Calculated properties

LaLiO6Sn2 in Pmm2, no. 25 by PBE+D3(BJ) → CBM effective mass 0.24 m_0
Bi3Ga5P2 in Imm2, no. 44, -1.5% biaxial strain in the (100) plane by PBE → unit-cell parameter a 4.306 angstrom, unit cell dimension b 21.32 angstrom, c 5.936 angstrom, density 6.324 g/cm³, mean NN distance 2.517 angstrom, shortest center-to-vertex distance in the Bi coordination polyhedron 2.711 angstrom
AuNi2Pb in Fm-3m, no. 225, on the lattice of Ni2AuSn by SCAN → electronic DOS in a window of about ±0.2 eV centered on the Fermi energy 0.505 states/eV per atom, average electron speed at the Fermi level 6.928 10⁵ m/s, highest spin magnetic moment among all atomic sites 0.000 Bohr magnetons
B2Nb2Ta in P4/mbm, no. 127, +3% biaxial strain in the (001) plane by r²SCAN → unit-cell parameter a 6.380 angstrom, c 3.248 angstrom, density 9.754 g/cm³, mean NN distance 2.278 angstrom, shortest center-to-vertex distance in the Ta coordination polyhedron 2.602 angstrom, longest center-to-vertex distance in the Ta coordination polyhedron 2.856 angstrom
CaMnO4Sn in Imma, no. 74 by rigid-ion Morse (force field) → compression modulus 116 GPa
AlN in Fm-3m by HSEsol → theoretical Eg 5.96 eV; vs experiment: AlN (wurtzite, P63mc): band gap 6.28 eV (300 K)
O6Sr2TiZr in I4/m, no. 87, -2.25% uniaxial strain along [110] by HSE06 → theoretical Eg^dir 4.211 eV
h-BN in P63/mmc, +1% uniaxial strain along [0001] by r²SCAN+rVV10 → strain energy -0.223 meV per atom, uniaxial stress (+ tensile, − compressive) 0.361 GPa
Ba2HfO4 in I4/mmm, no. 139 by PBE → mean NN distance 2.272 angstrom, unit-cell parameter a 4.193 angstrom, c 13.62 angstrom
AlTa3 in Pm-3n, no. 223 by PBEsol → V/N 17.1 Å³/atom
Ba2O6TiZr in P4/mmm, no. 123, started as P4/mmm by MACE-MPA-0 (machine-learned potential) → V/N 14.2 Å³/atom
TiO2 (titanium(IV) oxide) in P3121, no. 152, +0.8% uniaxial strain along [1-100] by GFN1-xTB (tight binding) → V/N 17.1 Å³/atom; vs experiment: unstrained TiO2 (P42/mnm): volume 10.41 Å³/atom (diffraction)
AlInO3 in P63/mmc, no. 194, +0.5% biaxial strain in the (0001) plane by PBE+D3(BJ) → theoretical Eg^dir 2.672 eV
Ru3Si2Th in P6/mmm, no. 191, +3% biaxial strain in the (11-20) plane, other dimensions held by r²SCAN → electronic DOS in a window of about ±0.2 eV centered on the Fermi energy 0.665 states/eV per atom, strain energy 42.15 meV per atom, average in-plane stress (tensile positive) 12.54 GPa
AsLiPb in P42/mmc, no. 131 by SevenNet-0 (machine-learned potential) (remark: doubtful: it relaxed to a cell whose proportions differ from the given one's by over 8%) → E_f -0.18 eV per atom
cubic spinel zinc orthogermanate by SevenNet-0+D3(BJ) (machine-learned potential) → V/N 10.6 Å³/atom; vs experiment: Zn2GeO4 (R-3): volume 13.41 Å³/atom (diffraction)
HfNbO6Pb2 in P4/mmm, no. 123, +1.5% biaxial strain in the (100) plane by PBE → strain energy 6.457 meV per atom, average in-plane stress (tensile positive) 4.750 GPa
zinc-blende aluminum monophosphide by LDA → V/N 20.0 Å³/atom
Ge2Si2TiV in F222, no. 22, +0.8% uniaxial strain along [100] by PBE → longest center-to-vertex distance in the Si coordination polyhedron 2.831 angstrom, ⟨ε⊥⟩ -0.125 %
BCCuRu in Amm2, no. 38, on the lattice of CoCuBC by r²SCAN → electronic DOS in a window of about ±0.2 eV centered on the Fermi energy 0.335 states/eV per atom, average electron speed at the Fermi level 4.184 10⁵ m/s
Li2S4SbSc in C2/m, no. 12 by GW (G0W0 from PBE) → theoretical Eg^dir 2.667 eV
GeO8SiSn2 in Cmmm, no. 65 by PBE → V/N 10.7 Å³/atom
AsGaInN in Pmm2, no. 25 by LDA → electronic DOS in a window of about ±0.2 eV centered on the Fermi energy 0.241 states/eV per atom, average electron speed at the Fermi level 5.219 10⁵ m/s
HfZrN in Cmmm by PET-OMat-S (machine-learned potential) → wavenumber of the lowest-lying optical phonon at the Brillouin zone centre (negative if imaginary) -91.57 cm⁻¹